Simulation summary

We ran PBEsol on MnFe3 [P4/mmm] and found that its V/N is 10.7 Å³ per atom. In the lab, K2Sn2O3 (R-3m) shows a volume of 21.28 Å³/atom (diffraction). We ran WC on K2Sn2O3 [I213] and found that its V/N is 20.3 Å³ per atom. We ran SevenNet-0 (machine-learned potential) on ordered In0.75Ga0.25N [Cc, No. 9] and found that its V/N is 14.9 Å³ per atom. In experiments on Ag (Fm-3m), the volume is 17.05 Å³/atom (293 K, diffraction). When Ag [Fm-3m] is calculated with PBEsol, the V/N is 16.7 Å³ per atom. Experimentally, HfPtSi (Pnma) has a volume of 15.91 Å³/atom (diffraction). When HfPtSi [F-43m, No. 216] is calculated with LDA, the V/N is 18.0 Å³ per atom. We ran PET-OMAD-S (machine-learned potential) on CdZn4S4Te [R3m] and found that its V/N is 22.0 Å³ per atom. Measurements on unstrained FeO (Fm-3m) find a volume of 10.12 Å³/atom (298 K, diffraction). When wüstite (ferrous oxide) (under uniaxial strain of +1.5% in the [111] direction) is calculated with PBE, the V/N is 10.0 Å³ per atom. When LaAgZn [P-6m2, No. 187] is calculated with revPBE+D3(BJ), the V/N is 22.1 Å³ per atom. When unstrained Li2Si2O5 (Ccc2) is measured, the volume is 11.23 Å³/atom (293 K, diffraction). We ran PBEsol on lithium disilicate (Li2Si2O5) [Ccc2, No. 37] (+1% biaxial strain parallel to (001)) and found that its V/N is 11.6 Å³ per atom. We ran PET-OMat-S (machine-learned potential) on GaAl2N3 [P3m1, No. 156] and found that its V/N is 11.0 Å³ per atom. We ran PBEsol on CdPtH6 [R-3] and found that its V/N is 8.9 Å³ per atom. We ran MACE-MPA-0+D3(BJ) (machine-learned potential) on BiSb3SeTe5 [Cm, No. 8] and found that its V/N is 30.8 Å³ per atom. When MoNi [P4/mmm, No. 123] is calculated with PBE, the V/N is 13.4 Å³ per atom. When ordered In0.75Al0.25N [R3m, No. 160] is calculated with PBEsol, the V/N is 14.2 Å³ per atom. We ran PBEsol on HfTi7Si7Ge [Pm, No. 6] (P = 1.5 GPa) and found that its V/N is 14.8 Å³ per atom. When Ge3Si3N8 [C2] (-2.4% biaxial strain in the (010) plane) is calculated with PBE, the V/N is 10.4 Å³ per atom.